DFT results

Q: What does r2SCAN+D3(BJ) give for LiCH3O3 (space group Pna21)?
A: The calculated bandgap energy is 5.80 eV.

Task: estimate the PBE result for tetragonal PbSrHf$_{2}$O$_{6}$ (lead strontium hafnium oxide) (space group P4/mmm) (at a pressure of 12 GPa).
Answer: calculated bandgap energy 3.46 eV

Q: What does r2SCAN give for orthorhombic Mg$_{2}$CdWTe$_{6}$ (magnesium cadmium tungsten telluride) (space group Imm2)?
A: The calculated bandgap energy is 0.00 eV.

Task: estimate the AM05 result for Ga2O3 (space group R3m).
Answer: calculated bandgap energy 1.76 eV
As measured, Ga2O3 (beta, monoclinic, C2/m) has a band gap of 4.85 eV.